DFT results

[r²SCAN+U] CdVO3 in P-1, #2: magnetization M = 0.20 μ_B/atom; vs expt.: CdVO3 (Pnma): net moment 0.2 μB/atom (roughly, at 2 K, by SQUID magnetometry, on a polycrystal)
[r²SCAN+U] Mo2Si2O7 in C2/m: magnetization M = 0.00 μ_B/atom
[HSE06+D3] CdBr in P63/mmc, #194: calculated minimum direct energy gap = 2.89 eV, crystallographic density Dx = 5.35 g/cm3, energy relative to the most stable decomposition products = 101 meV atom⁻¹
[r2SCAN] K3Pb5ThF17 in Pm, #6: average volume per atom = 16.3 A^3/atom